With rVV10, we obtain for Ta2NbSe6H3 in Cm a K_0 of 53 GPa.
With DFT-HSE06, we obtain for the (110) facet of Ti5NiGa4 intermetallic in P4/mmm (5.9 Å thin film) a work function φ of 4.22 eV.
Calculations on the (001) facet of titanium aluminum oxide (Ti2AlO5) in Cmcm (14.5 Å thin film) with BLYP+U (remark: doubtful: it includes the strain energy of another functional's geometry) yield a surface energy of 1.31 J m⁻².
Calculations on neutral V_Te in a sheet of InGaSTe (pure-element reservoirs, 36-atom supercell) with SOGGA (remark: doubtful: it includes the strain energy of another functional's geometry) yield a formation energy E_f of 2.30 eV.
With WC, we obtain for neutral Sr_Pb in strontium lead telluride (Sr3PbTe4) in P4/mmm (pure-element reservoirs, 32-atom supercell) (remark: doubtful: it includes the strain energy of another functional's geometry) a formation energy E_f of -2.93 eV.
With DFT-PBEsol, we obtain for Hf5Zn3 intermetallic in P4/mmm a lowest ω_opt(Γ) (< 0 if imaginary) of 55.39 cm^-1.
With DFT-r2SCAN, we obtain for a neutral N interstitial in ScHf4In5 in P4/mmm (40-atom cell) a near-Fermi-level density of states (DOS, window half-width ≈ 0.4 eV) of 0.634 states/eV per atom.
Calculations on a neutral Au interstitial in Pd6AuSn12 in R-3 (38-atom cell, from the pure elements) with DFT-PBEsol yield a formation energy E_f of -1.63 eV.
Calculations on NbFeIrAl intermetallic in F-43m with DFT-r2SCAN yield a magnetic moment per atom of 0.25 μ_B/atom.
With DFT-HSE06, we obtain for CaGa3Al in I4mm a near-Fermi-level density of states (DOS, window half-width ≈ 0.2 eV) of 0.164 states/eV per atom.
Calculations on ThNp3O4Se4 in I4mm with MACE-MPA-0 (machine-learned potential) yield a K_0 of 95 GPa.
With DFT-r2SCAN, we obtain for the (11-20) facet of CaLaPd4Ga2 intermetallic in P-6m2 (4.4 Å thin film) a work function φ of 3.34 eV.
Calculations on ordered Sr0.25Ca0.75O3 in C2 with MACE-MPA-0 (machine-learned potential) yield a formation enthalpy of -1.60 eV per atom.
With GAM, we obtain for the (100) facet of zirconium titanium silicide (Zr2TiSi2) in P4/mbm (13.6 Å thin film) a calculated bandgap energy of 0.00 eV.
With DFT-r2SCAN, we obtain for Ga_Au in Ba2AuZn3 intermetallic in Fmmm (1 of 4 replaced) a near-Fermi-level density of states (DOS, window half-width ≈ 0.4 eV) of 0.681 states/eV per atom.
Calculations on KCr3O8 in P-1 with optB88-vdW yield a largest atomic spin magnetic moment of 2.492 Bohr magnetons.
With DFT-PBEsol, we obtain for the (110) facet of strontium manganese tin oxide (Sr2Mn2SnO8) in C2/m (15.5 Å thin film) a magnetic moment per atom of 0.46 μ_B/atom.
Calculations on a SrHOI(11-20) slab in P6_3mc (4.2 Å thin film) with DFT-PBEsol yield an E_vac − E_VBM of 6.04 eV.
With GW (G0W0 from r2SCAN), we obtain for the (100) surface of CdHg2S3 in I-4m2 (4.1 Å film) a calculated min. direct gap of 3.301 eV.
Calculations on neutral V_Cd (site 1 of 2) in cadmium mercury zinc sulfide (Cd2HgZn3S6) in P3m1 (pure-element reservoirs, 36-atom supercell) with DFT-PBEsol yield a formation energy E_f of 3.54 eV.
Calculations on the (001) surface of rock-salt AgCl in Fm-3m (10.9 Å film) with PBE0@PBE yield a calculated min. direct gap of 4.563 eV. As measured, bulk AgCl (Fm-3m) has a smallest direct gap of 5.1 eV (roughly, at an unstated temperature, from the absorption edge).
With DFT-r2SCAN, we obtain for neutral O_i in hafnium titanium vanadium nitride (HfTi3VN5) in Cm (supercell of 30 atoms) a near-Fermi-level density of states (DOS, window half-width ≈ 0.4 eV) of 0.381 states/eV per atom.
With DFT-PBEsol, we obtain for Bi_S in CuAu-ordered CuInS2 in P-4m2 (1 of 16 replaced) (remark: doubtful: the moment doesn't fit the electron count, so bands are partly filled on this k-mesh) a total magnetization of the cell of 0.797 Bohr magnetons and a largest atomic spin magnetic moment of 0.135 Bohr magnetons.
Calculations on TaSn2SSe5 in Cm with HSE06+D3(BJ) (remark: doubtful: it includes the strain energy of another functional's geometry) yield a formation enthalpy of -0.57 eV per atom.